* Mg6MnV2O9 (C2/m): r2SCAN+U bulk modulus 169 GPa
* CaNiO2 (R-3m): r2SCAN+U bulk modulus 155 GPa
* Mo4Fe4GeSi3 (Pm): r2SCAN bulk modulus 203 GPa
* Cd₂FeMgO₈Sn₂ (Pmc2₁): r2SCAN+U bulk modulus 149 GPa
* O₄RuTi (P4̄2₁m): r2SCAN+U bulk modulus 250 GPa
* Ti4Mn4N (R-3m): PBEsol bulk modulus 209 GPa
* Fe9Ni2Ir5 (P4/mmm): r2SCAN bulk modulus 225 GPa
* SrLaFeTaO6 (Pc): r2SCAN+U bulk modulus 152 GPa
* keithconnite (Pd₂₀Te₇): r2SCAN bulk modulus 124 GPa
* Ag₂InZn (P4/mmm): r2SCAN+rVV10 bulk modulus 89 GPa
* Cr₂O₄Zr (I4₁/a): r2SCAN bulk modulus 207 GPa
* Ge₄Rh (P3₁21): r2SCAN bulk modulus 109 GPa
* Ni₃O₇Pt₂ (P1̄): r2SCAN bulk modulus 140 GPa
* KNbF₆ (potassium hexafluoroniobate(V)) (Fm3̄m): r2SCAN bulk modulus 16 GPa
* SrTa2H6 (Fd-3m): r2SCAN bulk modulus 110 GPa
* Mn₄O₁₀Si (P4̄2₁m): r2SCAN bulk modulus 265 GPa
* BPO₄ (boron orthophosphate) (P4₂/m): r2SCAN+rVV10 bulk modulus 45 GPa; vs experimental value: BPO4 (I-4): bulk modulus = 56 GPa (powder, high-pressure X-ray diffraction)
* Rb6NiPd2Cr6Te12 (Fmmm): r2SCAN+rVV10 bulk modulus 19 GPa
* Cu₃Ni₂Pd₄ (I4/mmm): r2SCAN bulk modulus 181 GPa
* CoH₁₂O₁₂Tl₃ (R3̄): r2SCAN+rVV10 bulk modulus 81 GPa
* CrScTe₂ (P3̄m1): r2SCAN bulk modulus 54 GPa
* Hg₂Te₃Zn (Cc): r2SCAN+rVV10 bulk modulus 46 GPa
* Co₂FeNiP₄Sr₂ (P4̄m2): r2SCAN bulk modulus 87 GPa
* LiCoAs (P4/nmm): r2SCAN bulk modulus 61 GPa